DFT results

crystal & space group & system & functional & remark & result & lab value \\
\hline
AlSb & Immm, No. 71 & - & PBE & - & density of electronic states g(E) within roughly 0.4 eV on either side of the Fermi level 0.361 states/eV per atom; relative energy (rocksalt phase = 0) 19.08 meV/atom & - \\
NbW2 & I4/mmm & +1.6% biaxial strain in the (001) plane & PBE & - & density of electronic states g(E) within roughly 0.2 eV on either side of the Fermi level 0.426 states/eV per atom; E(ε) − E(0) 11.19 meV/atom; half-trace of the in-plane stress tensor (compression negative) 7.018 GPa & - \\
TaSTe & R3m, No. 160 & - & LDA & - & density of electronic states g(E) within roughly 0.2 eV on either side of the Fermi level 0.976 states/eV per atom; average Fermi velocity 2.192 10⁵ m/s & - \\
CrPI & P$\bar{6}$m2, No. 187 & using the MoPI cell parameters & LDA (VWN) & - & magnetic moment per atom 0.52 μB per atom & - \\
SnS & - & 2D form, using the PbS cell parameters & r2SCAN & - & computed band-gap energy 1.79 eV & - \\
ordered Pt$_2$Ge$_{0.75}$Si$_{0.25}$ & Pmm2, No. 25 & - & PBEsol & - & density 16.48 g/cm^3; mean nearest-neighbor separation 2.461 Å; a-axis lattice constant 4.313 Å; b 6.035 Å; unit-cell edge length c 6.994 Å; mean distance between the Pt site and its first-shell neighbors 2.809 Å & - \\
NaH$_6$SO$_6$F & R3, No. 146 & - & PBE & - & E$_f$ -1.11 eV per atom & - \\
Sn3PtSe8 & P-3m1 & +1.6% biaxial strain in the (0001) plane & rev-vdW-DF2 & - & E(ε) − E(0) 4.323 meV/atom; half-trace of the in-plane stress tensor (compression negative) 1.722 GPa & - \\
ordered IrSi$_{0.25}$Ge$_{0.75}$ & R3, No. 146 & - & r2SCAN & without LO-TO splitting & highest optical phonon frequency at Γ 289 1/cm & - \\
Mg$_2$SiO$_4$ & Fd$\bar{3}$m, No. 227 & under +3.6% shear between [001] and [110] & PBEsol & - & computed band-gap energy 4.53 eV & unstrained Mg2SiO4 (forsterite, Pnma): band gap 8.7 eV (300 K, normal-incidence specular reflectance) \\
ordered Ba$_{0.5}$Ca$_{0.5}$TiO$_3$ & Amm2, No. 38 & under biaxial strain of -1.5% in the (001) plane, other dimensions fixed & rigid-ion Morse (force field) & doubtful & E(ε) − E(0) 7.248 meV/atom; half-trace of the in-plane stress tensor (compression negative) -6.635 GPa & - \\
ZnSn$_2$CuO$_4$ & I4mm, No. 107 & - & PBE+D3 & - & E$_f$ -0.92 eV per atom & - \\
Ti$_3$NbO$_8$ & P2/m, No. 10 & under +1.5% shear between [010] and [001] & PBE & doubtful & density of electronic states g(E) within roughly 0.4 eV on either side of the Fermi level 0.343 states/eV per atom & - \\
MnPtBi & P42/mmc & - & PBEsol & - & volume 21.6 Å³/atom & - \\
SnZrBa$_2$O$_6$ & P4/mmm, No. 123 & - & PBEsol & - & E$_f$ -2.90 eV per atom & - \\
ordered Mg$_{0.5}$Zn$_{0.5}$Se & P6$_3$mc, No. 186 & - & AM05 & - & computed lowest direct bandgap 1.991 eV & - \\
PbAgAs & P4$_2$/mmc, No. 131 & - & r2SCAN & - & computed band-gap energy 0.00 eV & - \\
AlSc$_3$YN$_5$ & Cm, No. 8 & (010) biaxial strain, ε = -1% & SCAN & - & E(ε) − E(0) 2.758 meV/atom; half-trace of the in-plane stress tensor (compression negative) -3.974 GPa & - \\
CrN & I4/mmm, No. 139 & uniaxially strained by -1% along [001] & revPBE & - & magnetic moment per atom 0.00 μB per atom & - \\
ordered CdS$_{0.5}$Se$_{0.5}$ & P$\bar{4}$m2, No. 115 & (001) biaxial strain, ε = -1.5% & r2SCAN & - & volume 26.9 Å³/atom & - \\
ordered Ge$_{0.375}$Si$_{0.625}$ & Amm2, No. 38 & uniaxially strained by -2.4% along [010] & GFN1-xTB (tight binding) & - & minimum optical phonon frequency ω$_{min}$ at the Γ point (imaginary modes negative) 62.41 1/cm & - \\
WS$_3$ & P4/nmm, No. 129 & under 4 GPa pressure & PET-OMat-S (machine-learned potential) & - & volume 25.8 Å³/atom & - \\
KGeVO$_4$ & Pna2$_1$, No. 33 & - & PBE+U & - & a-axis lattice constant 8.677 Å; b 9.487 Å; unit-cell edge length c 5.736 Å & - \\
ordered Si$_{0.5}$Ge$_{0.25}$Sn$_{0.25}$ & R3m, No. 160 & uniaxially strained by +1% along [0001] & RPBE & - & volume 25.6 Å³/atom & - \\
h-BN & P63/mmc & - & GW (G0W0@PBE) & - & computed band-gap energy 5.08 eV & optical gap 5.9 eV (hexagonal (hBN), electron energy loss spectroscopy) \\
PbGa$_4$Si & R3m, No. 160 & - & r²SCAN+rVV10 & - & density of electronic states g(E) within roughly 0.2 eV on either side of the Fermi level 0.394 states/eV per atom & - \\
ordered GaTe$_{0.25}$Se$_{0.5}$S$_{0.25}$ & P3m1, No. 156 & - & PBE+D3(BJ) & - & K$_0$ 30 GPa & - \\
InN & P6$_3$/mmc, No. 194 & - & PET-OMat-S (machine-learned potential) & - & E$_f$ 0.41 eV per atom & InN (wurtzite, P63mc): formation enthalpy -4.6 kcal/mol (298 K) \\
InSc3N4 & Pmm2 & +2% biaxial strain in the (001) plane & r2SCAN & - & volume 13.9 Å³/atom & - \\
Zr$_2$Au & I4/mmm, No. 139 & - & PBE & - & density of electronic states g(E) within roughly 0.2 eV on either side of the Fermi level 0.534 states/eV per atom; average Fermi velocity 4.193 10⁵ m/s & - \\
Hg3SSeTe & P3m1 & on the lattice of Cd3SSeTe & PBE & doubtful: the k-mesh, or the interpolation on it, may be too coarse & speed of sound (shear waves, polycrystal) 1.168 km s⁻¹; Debye temperature from elastic wave velocities 125.8 K & - \\
ordered Sn$_{0.5}$Ge$_{0.5}$ & R$\bar{3}$m, No. 166 & - & RPBE & - & DOS at the Fermi level 0.165 states/eV per atom & - \\